Simulation summary

PBE0@PBE run on AlB5N6 (space group Amm2), 6 GPa finished: calculated VBM–CBM gap = 3.93 eV
SevenNet-0 (machine-learned potential) run on PbGeCO (space group P3m1) finished: lowest zone-center optical phonon frequency (negative if imaginary) = 91.53 cm-1
PET-MAD-S 1.6 (machine-learned potential) run on Pt2ThSi2 (space group I4/mmm) finished: lowest zone-center optical phonon frequency (negative if imaginary) = 39.07 cm-1
DFT-r2SCAN run on iridium ditelluride (IrTe2) (space group C2/m) finished: lattice parameter a = 20.06 Å, unit cell dimension b = 4.028 Å, lattice parameter c = 5.402 Å, ρ = 10.21 g/cm3, average nearest-neighbor distance = 2.641 Å, ∠(a, c) of the conventional cell = 90.39 deg; vs experiment: a = 19.945, b = 3.996, c = 5.313 Å (powder XRD, on the paper's own axes); IrTe2 (P-3m1): density = 10.3 g/cm³ (X-ray density)